Calculated properties

hexagonal DyTa₇O₁₉ (P6̄c2, no. 188)
functional: HSE
remark: 4f levels left out
calculated minimum direct band gap: 4.84 eV

scheelite-type sodium perrhenate
functional: r2SCANh
calculated minimum direct band gap: 4.98 eV
D_calc: 5.50 g/cc
energy relative to competing phases: -194 meV/atom
measured: density = 5.39 g/cm³ (298 K)

tetragonal Cd₂PCl (I4̄2d, no. 122)
functional: HSE
calculated minimum direct band gap: 2.03 eV

Th3P4-type Th₃Sb₄
functional: HSE
calculated minimum direct band gap: 0.58 eV

cubic palladium(II) fluoride (Pa3̄, no. 205)
functional: HSE
calculated minimum direct band gap: 3.15 eV

triclinic Cs₂Li₂TiO₄ (P1̄, no. 2)
functional: HSE
calculated minimum direct band gap: 5.63 eV
calculated electronic band gap E_g with SOC included: 5.50 eV
D_calc: 4.18 g/cc
energy relative to competing phases: -11 meV/atom

rhombohedral bismuth magnesium titanate (R3, no. 146)
functional: HSE
calculated minimum direct band gap: 4.25 eV
calculated electronic band gap E_g with SOC included: 3.81 eV
D_calc: 7.70 g/cc
energy relative to competing phases: 25 meV/atom

cubic SrCd₃O₄ (Pm3̄m, no. 221)
functional: HSE
calculated minimum direct band gap: 1.68 eV
D_calc: 7.25 g/cc
energy relative to competing phases: 41 meV/atom

double perovskite BYNO
functional: r2SCANh
calculated minimum direct band gap: 4.38 eV
D_calc: 6.10 g/cc
energy relative to competing phases: -69 meV/atom
measured: band gap = 3.8 eV (powder, diffuse reflectance), density = 6.11 g/cm³

monoclinic Ga₄V₂O₁₁ (P2₁/c, no. 14)
functional: HSE
calculated minimum direct band gap: 4.23 eV

monoclinic RbTlIn₂TeSe₃ (C2, no. 5)
functional: HSE
calculated minimum direct band gap: 2.75 eV

stannite Cu₂ZnSiTe₄
functional: HSE
calculated minimum direct band gap: 1.17 eV
D_calc: 5.64 g/cc
energy relative to competing phases: -7 meV/atom
measured: band gap = 1.47 eV (tetragonal), density = 5.77 g/cm³ (stannite, 300 K, X-ray)

monoclinic PrFeO₄ (P2₁/c, no. 14)
functional: r2SCANh
remark: 4f levels left out
calculated minimum direct band gap: 1.51 eV

fergusonite YNbO4 (C2/c)
functional: HSE
calculated minimum direct band gap: 5.38 eV
calculated electronic band gap E_g with SOC included: 5.22 eV
measured: band gap = 4.4 eV (transmittance), optical gap = 4.4 eV (luminescence excitation spectrum)

monoclinic ordered CdIn₃SnAs₀.₅P₄.₅ (P2, no. 3)
functional: HSE
calculated minimum direct band gap: 1.08 eV

monoclinic beryllium phosphorus nitride (P2₁/m, no. 11)
functional: HSE
calculated minimum direct band gap: 4.38 eV

triclinic CsSbO(OH)₄ (P1̄, no. 2)
functional: HSE
calculated minimum direct band gap: 5.45 eV

cubic Ba₃Al₃N₅ (P2₁3, no. 198)
functional: HSE
calculated minimum direct band gap: 1.99 eV
calculated electronic band gap E_g with SOC included: 1.95 eV

CsScTe2 (R-3m)
functional: HSE
calculated minimum direct band gap: 2.15 eV

orthorhombic KInBr₂ (Cmcm, no. 63)
functional: HSE06+D3
calculated minimum direct band gap: 2.07 eV
calculated electronic band gap E_g with SOC included: 1.91 eV
D_calc: 3.99 g/cc
energy relative to competing phases: 31 meV/atom

Gd2ZrO5 (Cmcm)
functional: HSE
calculated minimum direct band gap: 5.59 eV
calculated electronic band gap E_g with SOC included: 5.46 eV

cubic cobalt(II) sulfide (F4̄3m, no. 216)
functional: HSE
calculated minimum direct band gap: 2.84 eV

orthorhombic RbGeF₃ (Pna2₁, no. 33)
functional: HSE
calculated minimum direct band gap: 5.70 eV

rhombohedral B₃AsSe₂ (R3m, no. 160)
functional: r2SCAN+rVV10
calculated minimum direct band gap: 2.30 eV